Computed values

[r2SCANh] Sr3CaO4 (Pm-3m): electronic permittivity = 3.39, lowest optical vibration at Γ = 98 cm⁻¹, highest vibration at Γ, with the longitudinal shift = 502 cm⁻¹
[HSE] Ga2AlAs3 (I-4m2): lattice thermal conductivity along a at 300 K by the Boltzmann equation in HSE06 = 40.25 W/(m K), lattice thermal conductivity along b at 300 K by the Boltzmann equation in HSE06 = 40.25 W/(m K), lattice thermal conductivity along c at 300 K by the Boltzmann equation in HSE06 = 29.38 W/(m K), free path beyond which half of the heat is carried at 300 K by the Boltzmann equation in HSE06 = 391.6 nm, mean lattice thermal conductivity with one isotope of each element at 300 K by the Boltzmann equation in HSE06 = 37.23 W/(m K), share of the heat-carrying phonons' scattering that is by four-phonon collisions at 300 K by the Boltzmann equation in HSE06 = 9.5 %
[r²SCAN] B20 GaPt: shear modulus = 62 GPa, Young's modulus = 168 GPa
[r2SCAN+rVV10] (11̄1)-oriented NbTiBiO₆ surface (P1): surface energy = 0.78 J/m²
[r²SCAN] (110)-oriented bismuth dioxide surface (C2/c): ionization potential = 5.13 eV
[r²SCAN] ErFe6Ga6 (Immm): volume = 14.1 Å³ per atom
[r²SCAN] (110)-oriented Ga₃RhSc surface (Pm3̄m): surface energy = 1.25 J/m²
[r2SCANh] InKO₂ (R3̄m): net magnetic moment = 0.00 μB per atom
[r2SCAN, for the best-conducting or the mean polarisation] Al₃Ba₃Si₂ (P6₃/mmc) (remark: above a zero of ε1 at 0.45 eV that is too damped to count): energy of the lowest plasmon for the best-conducting or the mean polarisation = 11.00 eV
[r²SCAN] (100)-oriented IrFeO₄ surface (I4₁md): work function = 6.31 eV
[r²SCAN] SrTl₂Se₂ (R3̄m): theoretical band gap = 1.65 eV
[HSE] AlGaAsP (R3m), temperature: 300: lattice thermal conductivity along c at 300 K by the Boltzmann equation in HSE06 = 39.36 W/(m K)
[phonons alone in PBEsol, at 300 K] Pb₄Hg (R3̄m): mean free path of electrons at 300 K = 4.8 nm
[r2SCAN+rVV10] chalcopyrite AlGaAs₂: volume = 22.6 Å³ per atom
[r²SCAN] Sc6SiS5 (C2/m), (10-1) surface: surface energy = 0.69 J/m²
[r²SCAN] ZnMg₄Se₅ (Cmc2₁): bulk modulus = 52 GPa
[HSE] NbInO₃ (R3̄): net magnetic moment = 0.00 μB per atom
[r2SCAN+rVV10] WRu2 (P21/m): density = 15.06 g/cm³, energy above competing phases = 37 meV/atom, cohesive energy = 7.27 eV/atom, states at Fermi level = 0.80 per eV per atom
[r²SCAN] FeSi2 (Cmce), (101) surface, no spin: work function = 4.91 eV [experiment: FeSi2 (Cmce): work function 4.7 eV (film, ultraviolet photoelectron spectroscopy)]
[r²SCAN] brannerite-type zinc metavanadate (C2/m): bulk modulus = 61 GPa [experiment: bulk modulus 129 GPa (monoclinic ambient phase, 300 K, high-pressure synchrotron powder XRD)]
[Boltzmann equation in r2SCAN] barium metatantalate (Pbam): share of the lattice thermal conductivity that is tunnelling between modes at 300 K by the Boltzmann equation in r2SCAN = 10.74 %, ratio of the best direction's lattice thermal conductivity to the worst's at 300 K by the Boltzmann equation in r2SCAN = 3.66, lattice thermal conductivity in its worst direction at 300 K by the Boltzmann equation in r2SCAN = 2.39 W/(m K), mean width of the phonons, as a share of their frequency, at 300 K by the Boltzmann equation in r2SCAN = 2.92 %, mean lattice thermal conductivity at 300 K by the Boltzmann equation in r2SCAN = 4.57 W/(m K), mean lattice thermal conductivity in r2SCAN at 300 K in grains of 20 nm = 3.08 W/(m K)
[revTPSS] Cu₂Ni₃Ca (P6/mmm): density = 7.02 g/cm³, states at Fermi level = 0.74 per eV per atom
[r²SCAN] Zr₃HfN₄ (Pm3̄m): volume = 11.9 Å³ per atom
[r²SCAN] Co₄Fe₃Ge₂ (P3̄m1): largest atomic moment = 3.06 μB, magnetisation = 1.62 T, size of the spin polarisation at Fermi level = 41 %, lead of parallel spins over the best other order = 104 meV per magnetic atom
[r²SCAN] Y3VO6 (R-3): volume = 13.6 Å³ per atom
[r²SCAN] Al₄FeSi (I4/mcm): shear modulus = 68 GPa, Young's modulus = 170 GPa
[r²SCAN] ZnNi₃B₂ (C2/m): shear modulus = 94 GPa, Young's modulus = 247 GPa
[r²SCAN] kappa-FeMo₄Hf₉: density = 12.45 g/cm³, energy above competing phases = 13 meV/atom, cohesive energy = 6.12 eV/atom, states at Fermi level = 0.98 per eV per atom
[r2SCAN, with independent particles] VTi₆O₁₂ (R3̄): film's extinction coefficient k at 193 nm = 1.44, film's refractive index n at 193 nm = 2.61
[r2SCAN+rVV10] In₂BaSb₄ (Pnma): lattice thermal conductivity in its best direction at 300 K by the Boltzmann equation in r2SCAN = 1.60 W/(m K)
[r²SCAN] IrTi₃O (Cmcm): net magnetic moment = 0.00 μB per atom
[r²SCAN] (001)-oriented PdHf₂Sb₃ surface (P4̄m2): work function = 4.84 eV